Simulation summary

NbTaN2 (Cm), neutral vacancy on the niobium sublattice (6-fold site), 24-atom cell, from the pure elements by DFT (PBE) -> energy of formation 3.89 eV
hexagonal diamond Si, neutral vacancy, 36-atom cell, from the pure elements by DFT (PBEsol) -> energy of formation 3.35 eV [experiment: Si (Fd-3m): vacancy formation energy = 3.6 eV (error 0.5 eV)]
SnSi3 (Cmcm) by MACE-MPA-0 (machine-learned potential) -> volume 23.7 Å³ per atom
calcite-type ScBO3 by MACE-MPA-0 (machine-learned potential) -> volume 10.3 Å³ per atom [experiment: volume = 9.93 Å³/atom (diffraction)]